Li<sub>2</sub>STe<sub>3</sub>Tl<sub>2</sub> in C2, no. 5 (ε<sub>biax</sub> = -1% in the (001) plane) was studied in HSE06 (remark: without LO-TO splitting), where its top optical phonon equals 373 cm⁻¹.

LaPPd in P6<sub>3</sub>/mmc, no. 194 was studied in HSE06 (remark: without LO-TO splitting), where its top optical phonon equals 276 cm⁻¹.

D019 InNi<sub>3</sub> (uniaxially strained by -1.6% along [1-100]) was studied in PBEsol (remark: without LO-TO splitting), where its top optical phonon equals 271 cm⁻¹.

ZnN in F-43m was studied in PET-OMat-S (machine-learned potential) (remark: without LO-TO splitting), where its top optical phonon equals 426 cm⁻¹.

Within PBEsol, Al<sub>3</sub>InSb<sub>4</sub> in R3m, no. 160 (remark: without LO-TO splitting) is found to have a top optical phonon of 320 cm⁻¹.

CaGeLa<sub>2</sub>N in P4/mmm, no. 123 (in the unit cell of CaLa<sub>2</sub>SnN) was studied in r2SCAN (remark: without LO-TO splitting), where its top optical phonon equals 289 cm⁻¹.

In<sub>7</sub>Zn<sub>2</sub> in P-31m, no. 162 was studied in r2SCAN (remark: doubtful: it relaxed to a cell whose proportions differ from the given one's by over 8%; without LO-TO splitting), where its top optical phonon equals 150 cm⁻¹.

cuprite (copper(I) oxide) was studied in PET-MAD-S 1.6 (machine-learned potential) (remark: without LO-TO splitting), where its top optical phonon equals 661 cm⁻¹. When it is measured, the highest zone-centre phonon is 79 meV (Γ4- (Γ15-) mode).

Within PET-OMat-S (machine-learned potential), CaIn<sub>2</sub>Ni<sub>3</sub> in P6/mmm, no. 191 (remark: without LO-TO splitting) is found to have a top optical phonon of 256 cm⁻¹.

La2Ti2O7 in C2/m was studied in PBEsol (remark: without LO-TO splitting), where its top optical phonon equals 835 cm⁻¹.

HfN<sub>2</sub>Sc in R-3m, no. 166 was studied in PBEsol (remark: without LO-TO splitting), where its top optical phonon equals 593 cm⁻¹.

Within r2SCAN, Al<sub>4</sub>As<sub>2</sub>PSb in R3m, no. 160 (remark: without LO-TO splitting) is found to have a top optical phonon of 433 cm⁻¹.

Pt<sub>2</sub>Rh in Immm, no. 71 was studied in HSE06 (remark: without LO-TO splitting), where its top optical phonon equals 181 cm⁻¹.

Within r2SCAN, kesterite copper zinc tin sulfide (remark: without LO-TO splitting) is found to have a top optical phonon of 344 cm⁻¹. Experimentally, Cu2ZnSnS4 (I-4) has a highest zone-centre phonon of 352 cm⁻¹ (single crystal, polarised Raman scattering).

BiInSn in F-43m, no. 216 was studied in HSE06 (remark: without LO-TO splitting), where its top optical phonon equals 92 cm⁻¹.

Within PBEsol, Li4NCl in R-3m (remark: without LO-TO splitting) is found to have a top optical phonon of 618 cm⁻¹.

Within PBEsol, CsI<sub>2</sub>K<sub>2</sub>ORb in I4mm, no. 107 (remark: without LO-TO splitting) is found to have a top optical phonon of 264 cm⁻¹.

Within PBEsol, Al<sub>2</sub>NiRh in P4/mmm, no. 123 (remark: without LO-TO splitting) is found to have a top optical phonon of 402 cm⁻¹.

InSbSeTe<sub>2</sub> in C2/m, no. 12 (uniaxially strained by +1% along [010]) was studied in rVV10 (remark: without LO-TO splitting), where its top optical phonon equals 165 cm⁻¹.

NbPd<sub>8</sub>Ti<sub>3</sub> in C2/m, no. 12 was studied in r2SCAN (remark: doubtful: this method may have relaxed the cell to another structure than the given one; without LO-TO splitting), where its top optical phonon equals 258 cm⁻¹.

Within LDA, BiBrCa<sub>4</sub>Te<sub>2</sub> in I4/mmm, no. 139 (remark: without LO-TO splitting) is found to have a top optical phonon of 190 cm⁻¹.

As<sub>4</sub>CdGa<sub>2</sub>Si in I-42m, no. 121 was studied in r2SCAN (remark: without LO-TO splitting), where its top optical phonon equals 390 cm⁻¹.

GeSiY<sub>2</sub>Zr<sub>2</sub> in P4mm, no. 99 was studied in PET-OMat-S (machine-learned potential) (remark: without LO-TO splitting), where its top optical phonon equals 256 cm⁻¹.

S<sub>3</sub>Se<sub>5</sub>Sn<sub>3</sub>W in P3m1, no. 156 was studied in rVV10 (remark: without LO-TO splitting), where its top optical phonon equals 309 cm⁻¹.